First-principles data

the rhombohedral Cs2O(11-20) surface (space group R-3m) (t_film = 10.7 Å) was studied in PBE, where its ionization potential (IP) equals 2.1 eV. monoclinic InBi2SbTe6 (space group Cm) was studied in LDA, where its average DOS within approximately ±0.4 eV of the Fermi level equals 0.183 states/eV per atom. An ultrathin sheet of trigonal CuI (space group P3m1) (2L) was studied in r2SCAN+D3(BJ), where its directionally averaged hole effective mass (harmonic mean) equals 0.564 m₀. Within PBE, the (100) surface of TaZrN (space group P4/nmm) (4.6 Å film) (remark: doubtful: it includes the strain energy of another functional's geometry) is found to have a surface energy of 2.2 J/m^2. Within LDA, orthorhombic ZnCdMgO3 (space group Cmc2_1) (remark: doubtful: it includes the strain energy of another functional's geometry) is found to have a formation enthalpy of -1.9 eV per atom. Within LDA, the (110) surface of AgInTe2 (space group I-42d) (9.0 Å film) is found to have a surface energy of 0.4 J/m^2. Within PBEsol, a neutral platinum antisite on the iron site in tetragonal NiPt2Fe (space group P4/mmm) (32-atom cell, μi = μi(pure element)) is found to have an E_f of 0.5 eV. Within r2SCAN, a neutral antimony antisite on the potassium site in monoclinic K2Sb4S7 (space group C2/c) (26-atom cell, μi = μi(pure element)) (remark: doubtful) is found to have an E_f of 3.5 eV. Within PBE, the rhombohedral Al3In2Sb5(11-20) surface (space group R3m) (t_film = 9.0 Å) is found to have an electron affinity (EA) of 3.9 eV. the tetragonal CrCaO4(110) surface (space group I4_1/amd) (t_film = 13.0 Å) was studied in B3LYP (remark: doubtful), where its ionization potential (IP) equals 8.7 eV. Within LDA, the tetragonal CuAgCo(110) surface (space group I4mm) (t_film = 3.7 Å) is found to have a surface energy of 1.7 J/m^2. Within r2SCAN, the rhombohedral Ga4P2AsSb(11-20) surface (space group R3m) (t_film = 8.0 Å) is found to have an ionization potential (IP) of 5.2 eV. Within PBE, orthorhombic PdLi2O2 (space group Immm) is found to have a formation enthalpy of -1.4 eV per atom. Within PBEsol, a neutral indium antisite on the yttrium site in rhombohedral AlIn2YO6 (space group R3) (simulation box of 40 atoms) is found to have a mean radial shift ⟨Δr⟩ of the defect's first neighbours (negative if inward) of -0.041 Å and a maximum host-atom displacement Δr_max of 0.096 Å. Within PET-OMat-S (machine-learned potential), orthorhombic Sn2GeSi5 (space group Amm2) is found to have a Voigt–Reuss–Hill shear modulus of 41.65 GPa, a Young's modulus (Voigt–Reuss–Hill average) of 103.1 GPa, a highest zone-center phonon frequency of the computed cell of 453.2 cm^-1, a mixing enthalpy with respect to Amm2 Ge3Si5 and Amm2 Sn3Si5 of -15.59 meV/atom, a ν_VRH of 0.238 and an estimated Vickers hardness (empirical correlation) of 6.289 GPa. A thin (10-10)-oriented layer of Mg2Ba (approx. thickness 11 Å, In instead of the outermost Mg) was studied in PBEsol, where its average DOS within approximately ±0.2 eV of the Fermi level equals 0.932 states/eV per atom. Experiment gives bulk GeO2 (hexagonal, quartz type, P3121) a band gap of 6.6 eV. Within optB88-vdW, the alpha-quartz GeO2(0001) surface (t_film = 9.5 Å) is found to have a calculated VBM–CBM gap of 3.4 eV. Measurements on bulk CsCl (Pm-3m) find a band gap of 8.3 eV. the β-CsCl(001) surface (t_film = 13.8 Å) was studied in r2SCAN+D3(BJ), where its calculated lowest direct band-gap energy E_dir equals 5.456 eV. Within r2SCAN, a neutral tin vacancy defect in C15b SnCu4Mg (simulation box of 24 atoms) is found to have a mean radial shift ⟨Δr⟩ of the defect's first neighbours (negative if inward) of -0.050 Å and a maximum host-atom displacement Δr_max of 0.291 Å. Within PBE0@PBE, the scheelite-type NaO4I(001) surface (t_film = 14.7 Å) is found to have a calculated VBM–CBM gap of 5.0 eV. Ti2C (space group Fd-3m) was studied in PBE, where its mean atomic volume equals 13 Å^3/atom. the tetragonal GaSb(100) surface (space group I-4m2) (t_film = 10.9 Å) was studied in LDA (remark: doubtful), where its average DOS within approximately ±0.2 eV of the Fermi level equals 0.362 states/eV per atom. As measured, WS2 (P63/mmc) has a volume of 17.68 Å³/atom (diffraction). hexagonal WS2 (space group P6_3/mmc) was studied in PBE+D3(BJ), where its mean atomic volume equals 17 Å^3/atom. A neutral aluminum vacancy defect (site 1 of 4) in rhombohedral ZrHfAl4C5 (space group R3m) (33-atom cell, μi = μi(pure element)) was studied in PET-OMat-S (machine-learned potential), where its E_f equals 5.2 eV. the tetragonal Pd2PbAs2(100) surface (space group P4/nmm) (t_film = 4.4 Å) was studied in PET-MAD-S 1.6 (machine-learned potential), where its surface energy equals 0.3 J/m^2. Within RPBE+D3, a neutral Se vacancy in Cd4Se3S (space group Pm-3m) (32-atom cell) (remark: doubtful: the average over energy may be far from the value at the Fermi level itself, and can even change the other way) is found to have an average DOS within approximately ±0.4 eV of the Fermi level of 0.122 states/eV per atom. Within GFN1-xTB (tight binding), cubic InAl3P4 (space group P-43m) is found to have a mean atomic volume of 23 Å^3/atom. An ultrathin sheet of tetragonal SnBaF4 (space group P4/nmm) (1L nanosheet) was studied in SevenNet-0 (machine-learned potential) (remark: doubtful: it includes the strain energy of another functional's geometry), where its formation enthalpy equals -3.1 eV per atom. monoclinic Sn2Ge3Se2Te3 (space group Cm) was studied in PBEsol, where its formation enthalpy equals -0.2 eV per atom. rhombohedral Ga2In3As3Sb2 (space group R3m) was studied in r2SCAN, where its formation enthalpy equals -0.3 eV per atom. Within vdW-DF-C09, a neutral Zr vacancy in HfZrO4 (space group P-4m2) (48-atom cell, from the pure elements) (remark: doubtful: it includes the strain energy of another functional's geometry) is found to have an E_f of 16.8 eV. Within PBE+D3(BJ), an ultrathin sheet of rhombohedral GaTe (space group R3m) (1L nanosheet) is found to have a mean nearest-neighbour (NN) spacing of 2.565 Å, a height difference Δz between the highest and lowest atoms of 5.021 Å and a cell length a of 4.074 Å.